First-principles data

## Mo<sub>3</sub>Zn<sub>2</sub>O<sub>8</sub> in No. 186, without spin polarization
HSE06 results
calculated E<sub>g</sub>: 2.99 eV
measured: Mo3Zn2O8 (polar hexagonal A2Mo3O8 (kamiokite type), P63mc): band gap = 1.75 eV (single crystal, optical transmittance)

## Ir24Zn24B in Pm
r²SCAN results
calculated E<sub>g</sub>: 0.00 eV

## Ti<sub>4</sub>Sr<sub>3</sub>BaO<sub>12</sub> in No. 123
HSE06 results
calculated E<sub>g</sub>: 3.32 eV
measured: Ba0.25Sr0.75TiO3 (alloy, Pm-3m): band gap = 3.4 eV (film, UV-vis spectrophotometry)

## Sb<sub>4</sub>As<sub>2</sub>Se<sub>3</sub> in No. 12
HSE06 results
calculated E<sub>g</sub>: 0.07 eV

## InBe<sub>2</sub>AsTe<sub>2</sub> in No. 9
HSE06 results
calculated E<sub>g</sub>: 2.25 eV

## Mo<sub>8</sub>WRb<sub>8</sub>Sb<sub>6</sub>TeO<sub>48</sub> in No. 5
HSE06 results
calculated E<sub>g</sub>: 1.74 eV

## Hf<sub>4</sub>SrBa<sub>3</sub>O<sub>12</sub> in No. 139
r²SCAN results
calculated E<sub>g</sub>: 4.22 eV

## Pd<sub>15</sub>MnSe<sub>31</sub>I in No. 1
HSE06 results
calculated E<sub>g</sub>: 0.00 eV